fcc Ar (Fm-3m): theory against experiment

### Young's modulus
| source | value | notes |
|---|---|---|
| DFT-LDA | 8.56 GPa | calculated |
| PET-OMat-S+D3(BJ) (machine-learned potential) | 3.79 GPa | calculated |
| rVV10 | 6.02 GPa | calculated |
| r2SCAN+D3(BJ) | 4.75 GPa | calculated |
| PET-OMAD-S+D3(BJ) (machine-learned potential) | 4.08 GPa | calculated |
| HSE06+D3 | 2.66 GPa | calculated |
| rev-vdW-DF2 | 4.99 GPa | calculated |
| lab | 3.5 GPa | solid, 0 K |

### Shear modulus
| source | value | notes |
|---|---|---|
| DFT-LDA | 3.29 GPa | calculated |
| rev-vdW-DF2 | 1.95 GPa | calculated |
| r2SCAN+D3(BJ) | 1.9 GPa | calculated |
| PET-OMat-S+D3(BJ) (machine-learned potential) | 1.47 GPa | calculated |
| HSE06+D3 | 1.06 GPa | calculated |
| PET-OMAD-S+D3(BJ) (machine-learned potential) | 1.84 GPa | calculated |
| rVV10 | 2.35 GPa | calculated |
| lab | 1 GPa | solid, 76.8 K, Hill average of single-crystal elastic constants |

### C44
| source | value | notes |
|---|---|---|
| HSE06+D3 | 1.51 GPa | calculated |
| PET-OMat-S+D3(BJ) (machine-learned potential) | 2.01 GPa | calculated |
| r2SCAN+D3(BJ) | 2.7 GPa | calculated |
| PET-MAD-S 1.6+D3(BJ) (machine-learned potential) | 1.66 GPa | calculated |
| rVV10 | 3.52 GPa | calculated |
| DFT-LDA | 4.67 GPa | calculated |
| PET-OMAD-S+D3(BJ) (machine-learned potential) | 2.5 GPa | calculated |
| rev-vdW-DF2 | 3.04 GPa | calculated |
| lab | 2.25 GPa | fcc, 10 K |

### Lattice constant a
| source | value | notes |
|---|---|---|
| HSE06+D3 | 5.562 Å | calculated |
| lab | 5.31 Å | fcc, lower-temperature entry of two |
| lab | 5.311 Å | fcc, 40 K |

### Poisson's ratio
| source | value | notes |
|---|---|---|
| rev-vdW-DF2 | 0.277 | calculated |
| PET-OMat-S+D3(BJ) (machine-learned potential) | 0.293 | calculated |
| HSE06+D3 | 0.279 | calculated |
| r2SCAN+D3(BJ) | 0.249 | calculated |
| PET-OMAD-S+D3(BJ) (machine-learned potential) | 0.107 | calculated |
| DFT-LDA | 0.301 | calculated |
| rVV10 | 0.283 | calculated |
| lab | 0.261 | solid, 76.8 K, Hill average of single-crystal elastic constants |
| lab | 0.27 | solid, 60 K, sonic |
| lab | 0.25 | solid, 0 K, sonic |

### Electron mass
| source | value | notes |
|---|---|---|
| r2SCAN+D3(BJ) | 0.565 m_e | calculated |
| PBEsol+D3+SOC | 0.569 m_e | calculated |
| vdW-DF3-opt1 | 0.538 m_e | calculated |
| MGGAC | 0.584 m_e | calculated |
| sX-LDA | 0.557 m_e | calculated |
| TASK | 0.609 m_e | calculated |
| mTASK | 0.58 m_e | calculated |
| LDA+SOC | 0.607 m_e | calculated |
| DFT-LDA | 0.5 m_e | calculated |
| GLLB-SC | 0.646 m_e | calculated |
| DFT (PBEsol) | 0.615 m_e | calculated |
| r2SCAN+rVV10 | 0.542 m_e | calculated |
| MS1 | 0.58 m_e | calculated |
| DFT (r2SCAN) | 0.604 m_e | calculated |
| lab | 0.5 m_e | solid, from Wannier series of Xe impurity, impurity exciton spectra |

### Band gap
| source | value | notes |
|---|---|---|
| SCAN | 9.45 eV | calculated |
| rMGGAC | 10.35 eV | calculated |
| WC | 8.78 eV | calculated |
| DFT (r2SCAN) | 9.50 eV | calculated |
| r2SCAN+D4+SOC | 9.51 eV | calculated |
| HLE17 | 10.55 eV | calculated |
| HSEsol | 10.15 eV | calculated |
| MGGAC | 10.63 eV | calculated |
| optB86b-vdW | 8.64 eV | calculated |
| hybrid DFT (HSE06) | 10.41 eV | calculated |
| MVS | 10.36 eV | calculated |
| HSE12 | 10.81 eV | calculated |
| PBE0-1/3 | 11.75 eV | calculated |
| DFT (PBEsol) | 8.55 eV | calculated |
| lab | 14.2 eV | fcc |
| lab | 14.17 eV | solid, exciton absorption spectrum |
| lab | 14.16 eV | limit of the j=3/2 exciton series |

### C12
| source | value | notes |
|---|---|---|
| rev-vdW-DF2 | 3.06 GPa | calculated |
| PET-MAD-S 1.6+D3(BJ) (machine-learned potential) | 3.17 GPa | calculated |
| PET-OMAD-S+D3(BJ) (machine-learned potential) | 0.95 GPa | calculated |
| PET-OMat-S+D3(BJ) (machine-learned potential) | 2.45 GPa | calculated |
| DFT-LDA | 5.9 GPa | calculated |
| HSE06+D3 | 1.59 GPa | calculated |
| r2SCAN+D3(BJ) | 2.41 GPa | calculated |
| rVV10 | 3.79 GPa | calculated |
| lab | 2.39 GPa | fcc, 10 K |

### Electronic dielectric constant
| source | value | notes |
|---|---|---|
| r2SCAN+rVV10 shifted to the HSE06 gap | 1.86 | calculated |
| lab | 1.67 | solid |
| lab | 1.66 | - |

### C11
| source | value | notes |
|---|---|---|
| DFT-LDA | 9.8 GPa | calculated |
| rev-vdW-DF2 | 5.07 GPa | calculated |
| r2SCAN+D3(BJ) | 4.65 GPa | calculated |
| PET-MAD-S 1.6+D3(BJ) (machine-learned potential) | 3.33 GPa | calculated |
| PET-OMAD-S+D3(BJ) (machine-learned potential) | 3.28 GPa | calculated |
| PET-OMat-S+D3(BJ) (machine-learned potential) | 4.28 GPa | calculated |
| rVV10 | 6.35 GPa | calculated |
| HSE06+D3 | 2.84 GPa | calculated |
| lab | 4.24 GPa | fcc, 10 K |